Computed values

ordered In0.75Al0.25P (R3m) by DFT-HSE06 => computed smallest direct gap 1.921 eV; vs experiment: In0.75Al0.25P (alloy, P63mc): band gap 2.05 eV (nanostructure, 300 K, cathodoluminescence)
AgGaO2 (I-42d) by DFT-PBE => formation energy -1.16 eV/atom
HfSnI8 (P2) by PET-MAD-S 1.6+D3(BJ) (machine-learned potential) => bulk modulus 13 GPa
ordered Sc0.5Ga0.5N (P3m1) by DFT-HSE06 => computed band gap 3.62 eV
ordered Mg0.5Zn0.5O (R3m), +2.4% equibiaxial strain in (0001) by DFT-PBEsol => energy relative to the unstrained cell 10.48 meV/atom, mean in-plane stress, positive in tension 5.784 GPa
Ge4SSe3 (Pmm2) by rev-vdW-DF2 => formation energy -0.25 eV/atom
K2SbNbO6 (Pmm2), -1% equibiaxial strain in (100) by DFT-r2SCAN => mean electron effective mass 0.27 m_e
TiZrN2 (P4/mmm), at 4 GPa by DFT-PBEsol => computed band gap 0.00 eV
Sc2In (P6_3/mmc), -3.6% equibiaxial strain in (10-10) by DFT (LDA) => density of states within about 0.2 eV of the Fermi level 1.349 states/eV per atom
ordered Sc0.8Al0.2N (I4/mmm) by DFT-PBE => lowest optical phonon at the zone centre (negative if imaginary) -86.92 cm⁻¹
Hf2NbTi3C6 (C2/m), -3.6% biaxial strain in (001), no Poisson relaxation by WC => computed band gap 0.00 eV
K2Na2OBr2 (I4/mmm) by DFT-PBE => formation energy -1.44 eV/atom
SrCuOTe (Cmcm) by MACE-MPA-0 (machine-learned potential) (remark: doubtful: it relaxed to a cell whose proportions differ from the given one's by over 8%) => lowest optical phonon at the zone centre (negative if imaginary) -181.4 cm⁻¹
ScGaAl2O6 (R3) by SevenNet-0 (machine-learned potential) (remark: without LO-TO splitting) => highest zone-center phonon frequency 682 cm-1
ordered Sn0.375Si0.625 (P-43m), +2.4% axial strain along [111] at fixed cross-section by MACE-MPA-0 (machine-learned potential) => energy relative to the unstrained cell 5.053 meV/atom, uniaxial stress, positive in tension 2.542 GPa
cuprite (Cu2O) by PET-OMat-S (machine-learned potential) => volume 13.1 Å³/atom; vs experiment: volume 12.97 Å³/atom (diffraction)
FePtPdNi (P2/m), +1.5% uniaxial strain parallel to [100] by EAM (force field) => volume 12.9 Å³/atom
alpha-NaAlO2 by GW (G₀W₀@PBE) => computed smallest direct gap 7.348 eV
K4CdP2 (R-3m), +0.8% uniaxial strain parallel to [11-20] by DFT-r2SCAN => lattice constant a 5.684 Å, lattice constant c 27.07 Å, density 2.165 g/cm³, mean distance to the nearest neighbour 2.911 Å, shortest distance from K to its first shell of neighbours 3.232 Å, longest distance from K to its first shell of neighbours 3.979 Å; vs experiment: unstrained K4CdP2 (R-3m): a = 5.681 Å (single crystal, single-crystal X-ray diffraction)
HfZrTi2S8 (Amm2) by MACE-MPA-0 (machine-learned potential) => formation energy -1.12 eV/atom
HfZr2TaO8 (P-4m2), -1% equibiaxial strain in (100) by DFT-PBEsol (remark: doubtful) => density of states within about 0.4 eV of the Fermi level 0.299 states/eV per atom
ordered Sn0.5Ge0.5O2 (Cmmm), +3% axial strain along [001] at fixed cross-section by DFT-PBE => energy relative to the unstrained cell 11.50 meV/atom, uniaxial stress, positive in tension 10.93 GPa
D022 TaNi3 (I4/mmm) by DFT-PBE => density of states within about 0.2 eV of the Fermi level 0.373 states/eV per atom, mean Fermi velocity 4.394 10⁵ m/s
VGe3 (Pm-3n) by DFT-PBE (remark: doubtful) => spin polarisation near the Fermi level -36.80 %